r2SCAN predicts that hexagonal Pd2Ge (P-62m) has a root-mean-square Fermi velocity of 7.97 10⁵ m/s. r2SCAN gives Ba$_3$Tl$_2$O$_6$ (I4/mmm, tetragonal) a shear modulus of 28 GPa and a Young's modulus of 75 GPa. r2SCAN gives TiGeO$_4$ (Cmmm, orthorhombic) (temperature: 300) a lattice thermal conductivity along c at 300 K by the Boltzmann equation in r2SCAN of 27.62 W/(m K). HSE06 gives HgAg$_2$SiSe$_4$ (I$\bar{4}$, tetragonal) a computed least direct gap of 1.41 eV. r2SCAN+U predicts that iron(II) titanate (FeTiO$_3$) (P$\bar{1}$, triclinic) has a computed Kane energy of the transition across the least direct gap of 0.05 eV, a computed height of the onset of absorption above the band gap of 0.07 eV, a birefringence at 589 nm of 0.165 and a refractive index at 589 nm of 2.87. As measured, FeTiO3 (ilmenite, R-3) has a refractive index of 2.7 (at 589 nm, in the basal plane). HSE06 predicts that Dy$_2$Te$_4$O$_{11}$ (C2/c, monoclinic) (remark: 4f moments left out) has a magnetic moment of 0.00 μB/atom. r2SCAN gives Sn$_7$Ni$_3$ (Im$\bar{3}$m, cubic) a volume of 20.4 Å³/atom. HSE06, of the electrons alone, at long wavelengths predicts that In2S3 (Imm2) has a birefringence of 0.072 and a refractive index of 2.246. Experiment gives In2S3 (γ, P-3m1) a refractive index of 2.84 (300 K, Sb-doped). r2SCAN predicts that GaSi2P (R3m) has a volume of 20.2 Å³/atom. HSE06 gives Ti$_2$HfO$_6$ (P4$_2$/mnm, tetragonal) a computed band gap of 3.74 eV. r2SCAN gives TiTaSi (Fddd) a spin polarisation of the current, negative for the minority spin of 0.00 %, a lowest plasma frequency of any direction of 2.05 eV, a highest plasma frequency of any direction of 3.95 eV, a resistivity times mean free path of 15.6 10⁻¹⁶ Ω m², a resistivity times mean free path, along the best axis of 11.2 10⁻¹⁶ Ω m² and a resistivity times mean free path, along the worst axis of 34.1 10⁻¹⁶ Ω m². r2SCAN predicts that TiTaOs2 (Fm-3m) has a density of 16.54 g/cm³, an energy above competing phases of 33 meV/atom, a cohesive energy of 7.79 eV/atom and a states at Fermi level of 0.72 per eV per atom. PBEsol, with HSE06's band energies gives Au$_3$Cs$_3$P$_2$ (R$\bar{3}$m, rhombohedral) an acoustic phonons' share of the holes' resistance, to the nearest 5% of 5 %, a momentum relaxation time of holes of 4 fs, a hole mobility along c, where the crystal is tetragonal, trigonal or hexagonal of 9 cm²/(V s), a hole mobility from full matrix elements, along the best axis of 9 cm²/(V s), a size of the Seebeck coefficient with 10¹⁸ holes per cm³, by that model of 550 μV/K and a holes' density-of-states mass on HSE06's bands of 2.07 mₑ. r2SCANh, of the electrons alone, at long wavelengths predicts that MoBi$_6$O$_{12}$ (P2$_1$, monoclinic) has a refractive index of 2.198 and a birefringence of 0.076. r2SCAN+rVV10 gives HgMgS$_2$ (P$\bar{4}$m2, tetragonal) a formation energy of -0.92 eV/atom. r2SCAN predicts that ScAuO$_2$ (P6$_3$/mmc, hexagonal) has a lattice thermal conductivity in its best direction at 300 K by the Boltzmann equation in r2SCAN of 24.95 W/(m K). r2SCAN predicts that HfRb$_4$O$_4$ (P$\bar{1}$, triclinic) has a volume of 22.8 Å³/atom. PBEsol, with the gap widened to HSE06's gives Al$_2$GeSe (I$\bar{4}$2d, tetragonal) an electronic permittivity with the gap widened to HSE06's of 9.4 and a static permittivity with the gap widened to HSE06's of 12.4. r2SCAN predicts that GaFe$_6$ (R$\bar{3}$m, rhombohedral) has a bulk modulus of 171 GPa. phonons alone in r2SCAN, at 300 K gives NbTi$_2$Si$_2$ (P4/mbm, tetragonal) a mean free path of electrons at 300 K in r2SCAN, with any correction for spin-orbit coupling of 9.5 nm and a phonon-limited resistivity at 300 K in r2SCAN, with any correction for spin-orbit coupling of 19.17 μΩ cm. r2SCAN gives Zr$_2$HfMg$_2$ (I4/mmm, tetragonal) a density of 6.01 g/cm³, an energy above competing phases of -4 meV/atom, a cohesive energy of 4.27 eV/atom and a states at Fermi level of 0.69 per eV per atom. HSE06, on the structure from HSEsol gives Tl2SeBr4 (I4/mmm) an electronic permittivity in HSE06 of 4.57. Boltzmann equation in the hybrid HSE06 gives BaSiN$_2$ (Cmce, orthorhombic) a share of the lattice thermal conductivity that is tunnelling between modes at 300 K by the Boltzmann equation in HSE06 of 3.71 %, a ratio of the best direction's lattice thermal conductivity to the worst's at 300 K by the Boltzmann equation in HSE06 of 2.79, a lattice thermal conductivity in its worst direction at 300 K by the Boltzmann equation in HSE06 of 3.14 W/(m K), a mean width of the phonons, as a share of their frequency, at 300 K by the Boltzmann equation in HSE06 of 1.38 % and a mean lattice thermal conductivity in HSE06 at 300 K of 6.76 W/(m K). r2SCAN gives NiGeO$_3$ (R$\bar{3}$, rhombohedral) a volume of 9.6 Å³/atom. phonons alone in r2SCAN, at 300 K predicts that La$_5$AsTe$_4$ (Immm, orthorhombic) has a mean free path of electrons at 300 K in r2SCAN of 6.1 nm. r2SCAN predicts that the (101) surface of Fe5Ge2B (I4/mcm) has a work function of 4.54 eV. Eliashberg theory (on r2SCAN's linear response, with PBEsol's spin-orbit correction) predicts that Sn$_5$Se$_6$ (C2/m, monoclinic) has a Sommerfeld coefficient γ in r2SCAN, with any correction for spin-orbit coupling of 16.85 mJ/(mol K²), a superconducting temperature by anisotropic Eliashberg theory in r2SCAN, with any correction for spin-orbit coupling of 4.6 K, an electron-phonon coupling λ of 0.85, a superconducting temperature by isotropic Eliashberg theory in r2SCAN, with any correction for spin-orbit coupling of 4.5 K, a spread of the superconducting gap over the Fermi surface in r2SCAN, with any correction for spin-orbit coupling of 36 % and a London penetration depth without defects in r2SCAN, with any correction for spin-orbit coupling of 101 nm. r2SCAN gives the Fe$_{11}$VY (010) surface (Imm2, orthorhombic) a surface energy of 2.26 J/m2. r2SCAN gives CaSr$_2$Si$_2$N$_2$ (P2$_1$/m, monoclinic) a formation energy of -0.93 eV/atom. r2SCAN predicts that Cu$_{17}$Y$_2$ (R$\bar{3}$m, rhombohedral) has a shear modulus of 47 GPa and a Young's modulus of 127 GPa. HSE06 predicts that tetragonal silicon disulfide (I$\bar{4}$2d, tetragonal) has a highest vibration at Γ, without the longitudinal shift, in HSE06 of 553 cm⁻¹, a scattering efficiency of the strongest Raman line between 150 and 450 cm⁻¹ in HSE06 of 663.7 10⁻⁹ per cm and steradian, a scattering efficiency of all the Raman lines between 150 and 450 cm⁻¹, longitudinal ones aside, in HSE06 of 838.4 10⁻⁹ per cm and steradian, a share of the strongest Raman line between 150 and 450 cm⁻¹ in the spectrum's area, in HSE06 of 65 % and a strongest Raman line between 150 and 450 cm⁻¹ in HSE06 of 316 cm⁻¹. In experiments on SiS2 (bulk chain structure of edge-sharing tetrahedra, Ibam), the highest zone-centre phonon is 630 cm⁻¹ (Raman). r2SCAN+rVV10 gives the Sr$_3$Ra$_3$Sb$_2$N$_2$ (10$\bar{1}$0) surface (P6$_3$/mmc, hexagonal) a surface energy of 0.68 J/m2.